When Si0.5Ge0.5 (diamond-type random alloy, Fd-3m) is measured, the highest zone-centre phonon is 490 cm⁻¹ (film, 300 K, Raman scattering). Tersoff (force field) predicts that SiGe in P21/m (+2.4% biaxial strain in the (001) plane, other dimensions held) (remark: without LO-TO splitting) has a highest phonon wavenumber at q = 0 (without LO–TO splitting) of 487 cm-1.

SevenNet-l3i5 (machine-learned potential) gives AlNiRu₂ in Fm3̄m (remark: without LO-TO splitting) a highest phonon wavenumber at q = 0 (without LO–TO splitting) of 274 cm-1.

PBE gives TiSiO₄ in F4̄3m (remark: without LO-TO splitting) a highest phonon wavenumber at q = 0 (without LO–TO splitting) of 1054 cm-1.

When SiC (3-layer polytype, F-43m) is measured, the highest zone-centre phonon is 795 cm⁻¹ (Raman). LDA predicts that SiC in P6₃/mmc (remark: without LO-TO splitting) has a highest phonon wavenumber at q = 0 (without LO–TO splitting) of 778 cm-1.

EAM (force field) gives Co2NiPt in I4/mmm (remark: without LO-TO splitting) a highest phonon wavenumber at q = 0 (without LO–TO splitting) of 280 cm-1.

PET-MAD-S 1.6 (machine-learned potential) gives ordered In₀.₅Ga₀.₅N in P3m1 (remark: without LO-TO splitting) a highest phonon wavenumber at q = 0 (without LO–TO splitting) of 661 cm-1.

vdW-DF-C09 gives TiS in P63/mmc (remark: without LO-TO splitting) a highest phonon wavenumber at q = 0 (without LO–TO splitting) of 359 cm-1.

PBEsol gives ZrTiPb₂O₆ in Amm2 (remark: without LO-TO splitting) a highest phonon wavenumber at q = 0 (without LO–TO splitting) of 787 cm-1.

As measured, unstrained LuH2 (Fm-3m) has a highest zone-centre phonon of 1200 cm⁻¹ (powder, Raman spectroscopy). r²SCAN predicts that fluorite-type LuH₂ in Fm3̄m (+0.75% (110) biaxial strain) (remark: without LO-TO splitting) has a highest phonon wavenumber at q = 0 (without LO–TO splitting) of 1209 cm-1.

r²SCAN predicts that AlAuS₂ in P3̄m1 (remark: without LO-TO splitting) has a highest phonon wavenumber at q = 0 (without LO–TO splitting) of 398 cm-1.

Measurements on unstrained GaN (F-43m) find a highest zone-centre phonon of 552 cm⁻¹. GFN1-xTB (tight binding) predicts that B1 GaN (-3% (001) biaxial strain) (remark: without LO-TO splitting) has a highest phonon wavenumber at q = 0 (without LO–TO splitting) of 207 cm-1.

PBEsol gives Zn2SeS in P3m1 (+2% uniaxial strain along [11-20], other dimensions held) (remark: without LO-TO splitting) a highest phonon wavenumber at q = 0 (without LO–TO splitting) of 323 cm-1.

PBEsol predicts that L12 YPt3 in Pm-3m (remark: without LO-TO splitting) has a highest phonon wavenumber at q = 0 (without LO–TO splitting) of 202 cm-1.

When CoNaO2 (R-3m) is measured, the highest zone-centre phonon is 586 cm⁻¹ (powder, Raman scattering). MACE-MPA-0+D3(BJ) (machine-learned potential) predicts that alpha-CoNaO₂ (remark: without LO-TO splitting) has a highest phonon wavenumber at q = 0 (without LO–TO splitting) of 459 cm-1.

PBEsol gives K₂BaS₂ in P3̄m1 (remark: without LO-TO splitting) a highest phonon wavenumber at q = 0 (without LO–TO splitting) of 199 cm-1.

PBEsol gives ordered W₀.₅Mo₀.₅ in Cmme (remark: without LO-TO splitting) a highest phonon wavenumber at q = 0 (without LO–TO splitting) of 257 cm-1.

LDA gives hcp Cu in P6₃/mmc (remark: without LO-TO splitting) a highest phonon wavenumber at q = 0 (without LO–TO splitting) of 262 cm-1.

r²SCAN+rVV10 gives 1T-HfSe₂ in P3̄m1 (+0.5% (0001) biaxial strain) (remark: without LO-TO splitting) a highest phonon wavenumber at q = 0 (without LO–TO splitting) of 219 cm-1.

r²SCAN predicts that InLiTe₂ in R3m (remark: without LO-TO splitting) has a highest phonon wavenumber at q = 0 (without LO–TO splitting) of 367 cm-1.

r²SCAN gives RuW₂ in P3̄m1 (remark: without LO-TO splitting) a highest phonon wavenumber at q = 0 (without LO–TO splitting) of 181 cm-1.

PET-OMat-S (machine-learned potential) predicts that Cu₃CdO₄ in P3m1 (remark: without LO-TO splitting) has a highest phonon wavenumber at q = 0 (without LO–TO splitting) of 484 cm-1.

PBE+D3(BJ) gives WTaSe₄ in P6̄m2 (remark: without LO-TO splitting) a highest phonon wavenumber at q = 0 (without LO–TO splitting) of 294 cm-1.

Experimentally, unstrained NbKO3 (orthorhombic perovskite, Amm2) has a highest zone-centre phonon of 600 cm⁻¹ (ceramic, 300 K, Raman). r²SCAN+D3(BJ) predicts that tetragonal perovskite NbKO₃ (+2.4% strain along [100], no Poisson relaxation) (remark: without LO-TO splitting) has a highest phonon wavenumber at q = 0 (without LO–TO splitting) of 598 cm-1.

PBE predicts that Y₂SeTe₂ in P6̄m2 (remark: without LO-TO splitting) has a highest phonon wavenumber at q = 0 (without LO–TO splitting) of 246 cm-1.